First-principles data

With r²SCAN shifted to the HSE06 gap, we obtain for monoclinic Cs2K3IrO6 (C2/m) a calculated onset–gap separation (E_onset − E_gap) of 0.05 eV, a direct optical absorption onset E_onset at 10 μm⁻¹ of 1.34 eV, a direct optical absorption coefficient α at λ = 589 nm of 3.0 per μm and a maximum theoretical PV efficiency for a 0.5-micrometer-thick absorber (direct absorption only) of 26.0 %.
With r²SCAN+rVV10, we obtain for monoclinic C16H19FO (P21) a mean Bader effective charge QB of C of 0.08 e, a mean Bader effective charge QB of H of 0.03 e, a mean Bader effective charge QB of O of -1.22 e and a mean Bader effective charge QB of F of -0.68 e.
With r2SCAN, we obtain for Ta3C2As (P63/mmc) a calculated band gap in the presence of spin-orbit coupling of 0.00 eV.
With r2SCAN, we obtain for orthorhombic La5RhAu2 (Pbam) a mean Bader effective charge QB of La of 1.13 e, a mean Bader effective charge QB of Rh of -1.84 e and a mean Bader effective charge QB of Au of -1.90 e.
With r2SCAN, we obtain for CoRhTiSe4 (Cm) (remark: elastically unstable) an elastic constant C44 of 53.7 GPa, an elastic constant C55 of 49.4 GPa, an elastic constant C66 of -7.5 GPa, an elastic constant C15 of -14.8 GPa, an elastic constant C25 of 10.6 GPa and an elastic constant C35 of 7.3 GPa.
With r²SCAN+rVV10, we obtain for Tl3Bi2SbSe6 (C2/m) a 6s-projected electron count per Tl site in the occupied bands of 1.9, a band center ε_6s − E_VBM of occupied Tl states of -5.11 eV, a 6p-projected electron count per Tl site in the occupied bands of 1.0, a 6s-projected electron count per Bi site in the occupied bands of 2.0, a band center ε_6s − E_VBM of occupied Bi states of -10.79 eV and a 6p-projected electron count per Bi site in the occupied bands of 2.3.
Calculations on NdRu3B2 (P6/mmm) with r2SCAN yield an average volume per atom of 13.4 Å3/atom. In experiments on it, the volume is 13.32 Å³/atom (diffraction).
With r²SCAN shifted to the HSE06 gap, we obtain for orthorhombic YCr2S4 (Imma) a refractive index along the a axis at 589 nm of 3.36, a refractive index along the b axis at 589 nm of 3.45 and a real part of the refractive index for E ∥ c at 589 nm of 2.77.
With r2SCAN, we obtain for hexagonal YbFe6Ge6 (P6/mmm) an ε2^inter(3 eV) of 17 and an ε2^inter(5 eV) of 12.
With r2SCAN, we obtain for hexagonal Sc2ZrGa6 (P6/mmm) a R at λ = 450 nm of 54 %, a R at λ = 550 nm of 51 %, a R at λ = 633 nm of 51 % and a R at λ = 650 nm of 51 %.
With r2SCAN, we obtain for hexagonal Ca3PdIn3Si2 (P-62m) a L* of 81, an a* (CIELAB colour) of -4, a yellowness (b*) of 4 and a CIE 1976 a,b chroma of 5.
Calculations on trigonal CsHgScCl6 (P312) with r²SCAN+rVV10 yield a dNN(Sc–Cl) of 2.50 Å, a dNN(Hg–Cl) of 2.67 Å and a dNN(Cs–Cl) of 3.43 Å.